## Nb5IrB2 (space group I4/mcm, #140)
DFT (PBE) results
total magnetic moment per atom: 0.00 Bohr magnetons per atom

## Ge2HS4Cl (space group P1, #1)
hybrid DFT (HSE06) results
computed bandgap energy: 3.80 eV

## LiCeMgHg (space group F-43m, #216)
DFT (r2SCAN) results
V/N: 24.2 A^3/atom

## PtI2 (space group I4_1/a, #88)
hybrid DFT (HSE06) results
computed bandgap energy: 1.97 eV

## Eu(OH)Cl (space group P6_3mc, #186)
DFT (PBE) results
crystallographic density Dx: 4.42 g/cm^3
E_hull (compound itself excluded from the hull): 33 meV/atom
E_coh: 4.24 eV atom⁻¹

## Ni3O4 (space group Cmmm, #65)
hybrid DFT (HSE06) results
computed direct gap Eg^dir: 2.43 eV
crystallographic density Dx: 5.76 g/cm^3

## Sb2Se2S (space group Pnma, #62)
hybrid DFT (HSE06) results
computed direct gap Eg^dir: 1.69 eV
experiment: Sb2Se2S (alloy, Pnma): band gap 1.25 eV (nanostructure, optical absorption)

## RbNaNiO3 (space group C2/c, #15)
DFT (r2SCAN) results
computed bandgap energy: 0.70 eV